DFT results

crystal & space group & theory & result & experiment \\
\hline
Al₃Sb₃Si₄ & #4 & r2SCAN+rVV10 & calculated minimum direct band gap 1.24 eV & - \\
Ti2TaO2N3 & Cmcm & r2SCANh & calculated minimum direct band gap 2.16 eV; bandgap calculated with spin–orbit coupling (SOC) 2.09 eV; ρ_calc 6.20 g/cc; energy relative to competing phases -7 meV per atom & - \\
BaSr2MnPHF4 & R3m & HSE06 hybrid DFT & calculated minimum direct band gap 2.73 eV & - \\
troilite (FeS) & #190 & r2SCAN+rVV10 & calculated minimum direct band gap 0.93 eV & band gap = 0.04 eV (hexagonal troilite) \\
Mg₃O₁₉Pd₅Ti₃ & #2 & r2SCAN+U & calculated minimum direct band gap 1.55 eV & - \\
Sb14B19N19Te14S7 & P3 & HSE06 hybrid DFT & calculated minimum direct band gap 1.25 eV; bandgap calculated with spin–orbit coupling (SOC) 0.82 eV & - \\
CsCe(BO3)F2 & P-1 & HSE06 hybrid DFT & calculated minimum direct band gap 3.58 eV & - \\
Cu5O4 & Cmmm & r2SCAN+U & calculated minimum direct band gap 0.81 eV & - \\
AlAu₃O₄ & #65 & HSE06 hybrid DFT & calculated minimum direct band gap 1.08 eV & - \\
O₆SbScTi & #4 & r2SCAN+rVV10 & calculated minimum direct band gap 2.82 eV & - \\
B₂O₇Si₂ & #12 & HSE06 hybrid DFT & calculated minimum direct band gap 7.25 eV & - \\
Ca₂CdMg₃NiS₇ & #1 & HSE06 hybrid DFT & calculated minimum direct band gap 3.05 eV & - \\